First-principles data

DFT-r2SCAN gives Nb2Co3Al (P63/mmc) a maximum magnetic moment on an individual atom of 1.90 μB, a μ_0M_s of 0.93 T, an unsigned degree of spin polarisation at EF of 20 % and an energy gain of the FM state over the most stable alternative spin configuration of 27 meV per magnetic atom.
DFT-r2SCAN gives FePd6Pt4Cd (P4/mmm) a maximum magnetic moment on an individual atom of 3.49 μB, a μ_0M_s of 0.40 T, an unsigned degree of spin polarisation at EF of 62 % and an energy gain of the FM state over the most stable alternative spin configuration of 14 meV per magnetic atom.
r²SCAN+U predicts that Sr2Mn2O5 (Pbam) has a maximum magnetic moment on an individual atom of 3.19 μB, a μ_0M_s of 0.00 T and an energy gain of the FM state over the most stable alternative spin configuration of -44 meV per magnetic atom. Experimentally, it has an ordered moment of 3.44 μB (for Mn, 20 K, neutron powder diffraction).
DFT-r2SCAN gives Li2Co3Al4 (I4/mmm) a maximum magnetic moment on an individual atom of 0.71 μB, a μ_0M_s of 0.00 T, an unsigned degree of spin polarisation at EF of 0.00 % and an energy gain of the FM state over the most stable alternative spin configuration of -8 meV per magnetic atom.
r²SCAN+rVV10 predicts that Tl8RuP7O16F16 (Amm2) (remark: the magnetic order is undecided) has a maximum magnetic moment on an individual atom of 0.37 μB, a μ_0M_s of 0.01 T and an energy gain of the FM state over the most stable alternative spin configuration of 0.0 meV per magnetic atom.
DFT-r2SCAN gives Mn6In2B (P-3m1) a maximum magnetic moment on an individual atom of 3.20 μB, a μ_0M_s of 0.00 T, an unsigned degree of spin polarisation at EF of 0.00 % and an energy gain of the FM state over the most stable alternative spin configuration of -56 meV per magnetic atom.
DFT-r2SCAN gives CuNi14CoTh16N32 (I4) (remark: the magnetic order is undecided) a maximum magnetic moment on an individual atom of 1.37 μB, a μ_0M_s of 0.04 T, an unsigned degree of spin polarisation at EF of 27 % and an energy gain of the FM state over the most stable alternative spin configuration of 3 meV per magnetic atom.
r²SCANh gives pyrochlore Lu2V2O7 (Fd-3m) a maximum magnetic moment on an individual atom of 0.83 μB, a μ_0M_s of 0.19 T and an energy gain of the FM state over the most stable alternative spin configuration of 7 meV per magnetic atom. Measurements on Lu2V2O7 (Fd-3m) find an ordered moment of 0.95 μB (powder, for V, 5 K, SQUID saturation moment per V) and a net moment of 0.176 μB/atom (at 5 K, by magnetisation measurements, on a polycrystal).
DFT-r2SCAN gives ordered Ti3In0.5Ga0.5 (Pmma) a maximum magnetic moment on an individual atom of 0.85 μB, a μ_0M_s of 0.00 T, an unsigned degree of spin polarisation at EF of 0.00 % and an energy gain of the FM state over the most stable alternative spin configuration of -20.6 meV per magnetic atom.
DFT-r2SCAN predicts that Lu15RuW8O48 (P2) (remark: the magnetic order is undecided) has a maximum magnetic moment on an individual atom of 3.21 μB, a μ_0M_s of 0.07 T and an energy gain of the FM state over the most stable alternative spin configuration of -1 meV per magnetic atom.
DFT-r2SCAN predicts that MoMn7As2 (P4mm) has a maximum magnetic moment on an individual atom of 3.72 μB, a μ_0M_s of 0.00 T and an unsigned degree of spin polarisation at EF of 0.00 %.
DFT-r2SCAN predicts that CoBe (Pm-3m) (remark: the magnetic order is undecided) has a maximum magnetic moment on an individual atom of 0.51 μB, a μ_0M_s of 0.31 T, an unsigned degree of spin polarisation at EF of 64 % and an energy gain of the FM state over the most stable alternative spin configuration of 3.1 meV per magnetic atom.